First-principles data

PBE gives In4PAs3 (Pmm2) a volume of 29.1 Å³ per atom.
LDA gives LaLu2YO6 (Pm) a volume of 13.1 Å³ per atom.
In experiments on O2Si (P3121), the volume is 12.56 Å³/atom (298 K, diffraction). MACE-MPA-0 (machine-learned potential) gives alpha-quartz O₂Si (P3₁21, No. 152) a volume of 13.4 Å³ per atom.
r2SCAN predicts that chalcopyrite LiGaTe2 (I-42d) has a volume of 30.0 Å³ per atom.
rev-vdW-DF2 predicts that the niobium bismuth chloride NbBiCl (P3m1, No. 156) has a volume of 24.1 Å³ per atom.
PET-MAD-S 1.6+D3(BJ) (machine-learned potential) gives the strontium calcium fluoride Sr₂CaF₆ (P3̄m1, No. 164) a volume of 15.2 Å³ per atom.
PBEsol gives N₂O₃Rb₂S₃ (Pm, No. 6) a volume of 21.8 Å³ per atom.
PET-OMat-S+D3(BJ) (machine-learned potential) predicts that InGaAl2P4 (Pm) has a volume of 21.4 Å³ per atom.